DFT results

We ran GGA-PBEsol on trigonal Ga₂PAs (P3m1, no. 156) and found that its density is 4.774 g/cm³, its mean distance to the nearest neighbour is 2.387 Å, its lattice constant a is 3.910 Å, its lattice constant c is 12.89 Å and its mean distance from the Ga site to its 4 nearest neighbours is 2.402 Å.
We ran GGA-PBE on orthorhombic tin hafnium oxide SnHfO₄ (Cmmm, no. 65) and found that its density is 7.860 g/cm³, its mean distance to the nearest neighbour is 2.093 Å, its lattice constant a is 6.853 Å, its lattice constant b is 6.903 Å, its lattice constant c is 3.226 Å and its mean distance from the Hf site to its 6 nearest neighbours is 2.101 Å.
We ran PBE+D3(BJ) on hexagonal tungsten niobium oxide WNbO₄ (P6̄m2, no. 187) and found that its density is 7.924 g/cm³, its mean distance to the nearest neighbour is 2.058 Å, its lattice constant a is 2.892 Å, its lattice constant c is 9.857 Å and its mean distance from the Nb site to its 6 nearest neighbours is 2.054 Å.
In the lab, Ti (fcc, Fm-3m) shows a = 4.02 Å (film, nanostructure, nanocrystalline, initial growth stage, ion-beam sputtered). In the lab, Ti (α, hexagonal close-packed, P63/mmc) shows a density of 4.51 g/cm³ (298 K). We ran GGA-PBE on fcc titanium and found that its density is 4.593 g/cm³, its mean distance to the nearest neighbour is 2.903 Å, its lattice constant a is 4.106 Å and its mean distance from the Ti site to its 12 nearest neighbours is 2.903 Å.
We ran GGA-PBE on trigonal Ag₃CuSn₄ intermetallic (P3̄m1, no. 164) and found that its density is 7.873 g/cm³, its mean distance to the nearest neighbour is 2.767 Å, its lattice constant a is 4.364 Å, its lattice constant c is 11.02 Å and its mean distance from the Ag site to its 8 nearest neighbours is 2.877 Å.
We ran PBE+D3(BJ) on trigonal SbNbBi₂Cl₂ (P3m1, no. 156) and found that its density is 8.008 g/cm³, its mean distance to the nearest neighbour is 2.869 Å, its lattice constant a is 3.321 Å, its lattice constant c is 15.28 Å and its mean distance from the Bi site to its 3 nearest neighbours is 3.192 Å.
When orthorhombic HCrSe₂ (Cmcm, no. 63) is calculated with GGA-PBEsol, the density is 4.827 g/cm³, the mean distance to the nearest neighbour is 2.124 Å, the lattice constant a is 3.685 Å, the lattice constant b is 15.83 Å, the lattice constant c is 4.976 Å and the mean distance from the Cr site to its 6 nearest neighbours is 2.505 Å.
When cubic CoCu intermetallic (Pm3̄m, no. 221) is calculated with GGA-PBEsol, the density is 9.290 g/cm³, the mean distance to the nearest neighbour is 2.423 Å, the lattice constant a is 2.797 Å and the shortest distance from Cu to another atom is 2.423 Å.
When SiSe2 (Ibam) is measured, the density is 3.65 g/cm³. When tetragonal silicon diselenide (SiSe₂) (I4̄2d, no. 122) is calculated with GGA-PBE, the density is 3.748 g/cm³, the mean distance to the nearest neighbour is 2.311 Å, the lattice constant a is 5.984 Å, the lattice constant c is 9.207 Å and the mean distance from the Si site to its 4 nearest neighbours is 2.311 Å.
When orthorhombic hafnium germanate (HfGeO₄) (Pmn2₁, no. 31) is calculated with GGA-PBE, the density is 7.772 g/cm³, the mean distance to the nearest neighbour is 1.960 Å, the lattice constant a is 3.099 Å, the lattice constant b is 9.345 Å, the lattice constant c is 4.650 Å and the mean distance from the Hf site to its 6 nearest neighbours is 2.075 Å.
When trigonal Ti₃SSe₅ (P3m1, no. 156) is calculated with PBE+D3(BJ), the density is 5.252 g/cm³, the mean distance to the nearest neighbour is 2.511 Å, the lattice constant a is 3.459 Å, the lattice constant c is 17.41 Å and the mean distance from the Ti site to its 6 nearest neighbours is 2.520 Å.
When orthorhombic Al₄TeSeS₂ (Fmm2, no. 42) is calculated with GGA-PBEsol, the density is 3.482 g/cm³, the mean distance to the nearest neighbour is 2.509 Å, the lattice constant a is 6.029 Å, the lattice constant b is 10.76 Å, the lattice constant c is 11.13 Å and the mean distance from the Al site to its first shell of neighbours is 2.973 Å.
When rhombohedral Hg₂AsCl (R3m, no. 160) is calculated with PBE+D3(BJ), the density is 6.989 g/cm³, the mean distance to the nearest neighbour is 2.637 Å, the lattice constant a is 4.482 Å, the lattice constant c is 20.96 Å and the mean distance from the Cl site to its 4 nearest neighbours is 2.916 Å.
As measured, PdO2 (rutile, P42/mnm) has a density of 7.44 g/cm³ (powder, pycnometric). When cubic palladium dioxide (PdO₂) (Fm3̄m, no. 225) is calculated with GGA-PBE, the density is 7.332 g/cm³, the mean distance to the nearest neighbour is 2.167 Å, the lattice constant a is 5.005 Å and the shortest distance from Pd to another atom is 2.167 Å.
When hexagonal Be₃Mg intermetallic (P6̄m2, no. 187) is calculated with GGA-PBEsol, the density is 1.855 g/cm³, the mean distance to the nearest neighbour is 2.342 Å, the lattice constant a is 2.615 Å, the lattice constant c is 7.759 Å and the mean distance from the Mg site to its 12 nearest neighbours is 2.646 Å.
When Au4AgPdSn6 (P3m1) is calculated with GGA-PBEsol, the density is 10.80 g/cm³, the mean distance to the nearest neighbour is 2.787 Å, the lattice constant a is 4.269 Å, the lattice constant c is 16.70 Å and the mean distance from the Pd site to its 8 nearest neighbours is 2.752 Å.
Experiment gives CrN (Fm-3m) a density of 6.14 g/cm³ (fcc) and a = 4.15 Å (B1-NaCl, bulk). When rock-salt CrN (Fm-3m) is calculated with GGA-PBEsol (remark: not the ground state), the density is 6.581 g/cm³, the mean distance to the nearest neighbour is 2.027 Å, the lattice constant a is 4.054 Å and the mean distance from the Cr site to its 6 nearest neighbours is 2.027 Å.
When trigonal TiHfCN (P3m1, no. 156) is calculated with GGA-PBE, the density is 9.425 g/cm³, the mean distance to the nearest neighbour is 2.209 Å, the lattice constant a is 3.104 Å, the lattice constant c is 5.327 Å and the mean distance from the Ti site to its 6 nearest neighbours is 2.198 Å.
Measurements on VO2 (C2/m) find a density of 4.05 g/cm³ (VO2(B)) and a = 12.093, b = 3.702, c = 6.433 Å (on the paper's own axes). We ran GGA-PBEsol on B-phase vanadium dioxide and found that its density is 4.145 g/cm³, its mean distance to the nearest neighbour is 1.805 Å, its lattice constant a is 11.88 Å, its lattice constant b is 3.703 Å, its lattice constant c is 6.320 Å and its β of the conventional cell is 107.0 °.
We ran GGA-PBE on rhombohedral H₂PbMoO₆ (R3̄, no. 148) and found that its density is 6.870 g/cm³, its mean distance to the nearest neighbour is 1.568 Å, its lattice constant a is 4.778 Å, its lattice constant c is 14.72 Å and its mean distance from the Pb site to its 6 nearest neighbours is 2.229 Å.
We ran r²SCAN on tetragonal calcium strontium niobium oxide CaSrNb₂O₆ (P4/mmm, no. 123) and found that its density is 5.241 g/cm³, its mean distance to the nearest neighbour is 2.168 Å, its lattice constant a is 4.018 Å, its lattice constant c is 8.035 Å and its mean distance from the Ca site to its 12 nearest neighbours is 2.825 Å.
When orthorhombic niobium tungsten telluride NbW₃Te₈ (Pmm2, no. 25) is calculated with r2SCAN+rVV10, the density is 8.816 g/cm³, the mean distance to the nearest neighbour is 2.734 Å, the lattice constant a is 3.584 Å, the lattice constant b is 14.11 Å, the lattice constant c is 6.201 Å and the mean distance from the Te site to its 3 nearest neighbours is 2.746 Å.
We ran GGA-PBEsol on orthorhombic Hf₂Ba₂SiCl₅ (Immm, no. 71) and found that its density is 5.486 g/cm³, its mean distance to the nearest neighbour is 2.698 Å, its lattice constant a is 3.942 Å, its lattice constant b is 7.790 Å, its lattice constant c is 16.50 Å and its mean distance from the Ba site to its 7 nearest neighbours is 3.082 Å.
We ran GGA-PBE on full-Heusler AlFeCo₂ ([001] axis strained uniaxially by +1%) and found that its density is 7.138 g/cm³, its mean distance to the nearest neighbour is 2.475 Å, its shortest distance from Co to its first shell of neighbours is 2.475 Å, its longest distance from Co to its first shell of neighbours is 2.475 Å and its mean transverse strain is -0.365 %.